Simulation summary

ThPaZr₂Sb₂ (space group I4mm); DFT-r2SCAN; bulk modulus 91 GPa
K3Mn4Ta3O17 (space group P3m1); DFT-r2SCAN; bulk modulus 193 GPa
tetradymite-type Bi₂Te₂Se; r²SCAN+rVV10; bulk modulus 30 GPa [lab value: Bi2Te2Se (alloy, R-3m): bulk modulus = 38.3 GPa (synchrotron powder diffraction)]
Zr₂Cr₃Bi (space group P2₁/m); DFT-r2SCAN; bulk modulus 89 GPa
Co₅Cu₃Be₈ (space group Pm3̄m); DFT-PBEsol; bulk modulus 194 GPa
perovskite CuSeO₃ (space group Pnma); r²SCAN+U+rVV10; bulk modulus 75 GPa
Ba₃Nb₂Mo₂O₁₂ (space group C2/c); DFT-r2SCAN; bulk modulus 186 GPa
full-Heusler Rh₂MnGe; DFT-r2SCAN; bulk modulus 209 GPa